| Formula | Space group | System | Functional | Remark | Maximum zone-center phonon frequency (no LO-TO splitting) [cm^-1] | lab value |
|---|---|---|---|---|---|---|
| rock-salt yttrium(III) phosphide | - | - | MACE-MPA-0 (machine-learned potential) | without LO-TO splitting | 240 | - |
| PbSnO2 | P4/nmm | +1.6% (001) biaxial strain | PBE+D3(BJ) | without LO-TO splitting | 465 | - |
| KYHf2O6 | P4/mmm | - | SevenNet-0 (machine-learned potential) | without LO-TO splitting | 794 | - |
| Ga2Al2Sb3As | R3m | - | MACE-MPA-0 (machine-learned potential) | without LO-TO splitting | 325 | - |
| Sc2InN3 | I4/mmm | -1% (001) biaxial strain | PBE | without LO-TO splitting | 553 | - |
| Ni3Au3Sn2 | Pm | - | PET-OMat-S (machine-learned potential) | without LO-TO splitting | 209 | - |
| orthorhombic MgSiN2 | Pna21 | -1.2% uniaxial strain along [010] | PET-OMat-S (machine-learned potential) | without LO-TO splitting | 936 | unstrained MgSiN2 (wurtzite-derived orthorhombic, Pna21): highest zone-centre phonon 1026 cm⁻¹ (powder, Raman) |
| AuAgSn2 | P-6m2 | - | PET-OMat-S (machine-learned potential) | without LO-TO splitting | 163 | - |
| BaMg2Pb | P4/mmm | - | PET-MAD-S 1.6 (machine-learned potential) | without LO-TO splitting | 204 | - |
| B1 baria | - | pressurized to 2 GPa | rigid-ion Morse (force field) | without LO-TO splitting | 291 | BaO (Fm-3m) at ambient pressure: highest zone-centre phonon 146 cm⁻¹ (infrared TO mode) |
| ordered TiSi0.5Ge0.5 | P2/m | ε_[100] = -3.6%, uniaxial | PET-OMat-S (machine-learned potential) | without LO-TO splitting | 354 | - |
| ordered W0.5Mo0.5O2 | P-6m2 | under uniaxial strain of +1% in the [1-100] direction, other dimensions fixed | LDA | without LO-TO splitting | 738 | - |
| moly disulfide | - | nanosheet, biaxially strained in plane by +4.5% | PBE | without LO-TO splitting | 435 | - |
| copper antimony disulphide | R3m | - | PET-OMat-S (machine-learned potential) | without LO-TO splitting | 298 | CuSbS2 (chalcostibite, Pnma): highest zone-centre phonon 335 cm⁻¹ (film, Raman) |
| PbSiP2 | R3m | pressurized to 1 GPa | PBE+D3(BJ) | without LO-TO splitting | 543 | - |
| Y2NiO4 | I4/mmm | - | MACE-MPA-0 (machine-learned potential) | without LO-TO splitting | 505 | - |
| ordered Ge0.25Si0.75O2 | C2/m | +2% (100) biaxial strain | PBEsol | without LO-TO splitting | 873 | - |
| YAlN2 | P4/mmm | - | PBEsol | without LO-TO splitting | 609 | - |
| HfSiC2 | P-4m2 | - | PBEsol | without LO-TO splitting | 747 | - |
| B2NP | P3m1 | - | GFN1-xTB (tight binding) | without LO-TO splitting | 967 | - |
| In3Cu5O4 | Pm | - | MACE-MPA-0 (machine-learned potential) | without LO-TO splitting | 607 | - |
| HfSnS2Se2 | P3m1 | pressurized to 4 GPa | optB88-vdW | without LO-TO splitting | 332 | - |
| CdSnO2 | P4mm | - | r²SCAN+D3(BJ) | without LO-TO splitting | 502 | - |
| Cu6AlGe | Pmm2 | - | SevenNet-l3i5 (machine-learned potential) | without LO-TO splitting | 281 | - |
| ordered BaNb0.5Ta0.5O3 | P4/mmm | - | MACE-MPA-0 (machine-learned potential) | without LO-TO splitting | 503 | - |
| ZnNiPCl | I-4m2 | - | MACE-MPA-0 (machine-learned potential) | without LO-TO splitting | 351 | - |
| TiPtSi | Pnma | +1.6% equibiaxial strain in (001), other strain components zero | PBE | without LO-TO splitting | 414 | - |
| Ni12HgAl3 | P4/mmm | - | PET-OMat-S (machine-learned potential) | without LO-TO splitting | 329 | - |
| CaZnO2 | P3m1 | -4.5% (11-20) biaxial strain | LDA | without LO-TO splitting | 571 | - |
| ordered Sc0.5In0.5N | R-3m | - | PBE | without LO-TO splitting | 563 | - |
| InBSeF4 | F-43m | - | SevenNet-l3i5 (machine-learned potential) | without LO-TO splitting | 984 | - |
| Na2PdBr3Cl | Amm2 | - | SevenNet-l3i5 (machine-learned potential) | without LO-TO splitting | 294 | - |